TbNbO4 (C2/c): calculated and measured properties

Volume. Calculations give 12.41 Å³/atom with r2SCAN, 12.94 Å³/atom with MACE-MPA-0 (machine-learned potential), 12.3 Å³/atom with r²SCAN+rVV10, 12.75 Å³/atom with PBE and 12.23 Å³/atom with PBEsol. In the lab it is 12.99 Å³/atom (296 K, diffraction).